r2SCAN meta-GGA predicts that TiVSi4 [Amm2] (+1.2% biaxial strain in the (010) plane) has a density of states within about 0.2 eV of the Fermi level of 0.431 states/eV per atom.

DFT (PBEsol) gives Ni1 Ru1 [P4/mmm] an elastic Debye temperature of 506.0 K.

PET-MAD-S 1.6 (machine-learned potential) gives Ag1 In1 S1 Te1 [I2_12_12_1] a formation energy of -0.46 eV/atom.

DFT (PBEsol) gives HgPb3STe3 [Pmm2] (remark: without LO-TO splitting) a highest zone-center phonon frequency of 220 cm-1.

r2SCAN meta-GGA gives Ba2 O9 Sr1 Ti3 [P4/mmm] (ε_[001] = -0.5%, uniaxial) a theoretical band gap of 2.19 eV.

PBE+D3 gives Al3 Ga1 N4 [Cm] ((001) in-plane biaxial strain of -0.5%) a hole mass (harmonic mean over directions) of 0.680 m_e, an energy relative to the unstrained cell of 0.683 meV/atom and a mean in-plane stress, positive in tension of -1.996 GPa.

DFT-LDA gives C1 Ge1 Si2 [Pmn2_1] ((001) in-plane biaxial strain of -0.75%) a density of states within about 0.2 eV of the Fermi level of 0.120 states/eV per atom.

LAK gives HfZrS4 [I-4m2] a volume of 24.8 Å³/atom.

MACE-MPA-0 (machine-learned potential) gives Ga1 N4 Sc3 [R-3m] a volume of 11.0 Å³/atom.

DFT (PBE) predicts that B1 Ni1 Zn1 [Pmn2_1] has a volume of 10.9 Å³/atom.

DFT-LDA predicts that willemite-II Si3N4 [I-43d] has a formation energy of -1.41 eV/atom. When Si3N4 (β, P63) is measured, the formation enthalpy is -852 kJ/mol.

DFT (PBEsol) predicts that In1 Mo1 S8 Sn1 Y1 [I-4m2] has a volume of 24.7 Å³/atom.

CHGNet 0.3.0 (machine-learned potential) predicts that bcc Cr (under an applied pressure of 9 GPa) has a volume of 11.3 Å³/atom. When Cr (Im-3m) at ambient pressure is measured, the volume is 11.99 Å³/atom (diffraction).

Stillinger-Weber (force field) gives cubic ZnSe (ε_[110] = +2.4%, uniaxial) an energy relative to the unstrained cell of 3.240 meV/atom and a uniaxial stress, positive in tension of 2.000 GPa.

r2SCAN meta-GGA gives ZrGeSiO6 [P2] a volume of 18.2 Å³/atom.

DFT (PBE) gives Co8 Fe2 Mn1 Ni1 [Cmm2] ((001) in-plane biaxial strain of -1.2%) a volume of 11.1 Å³/atom.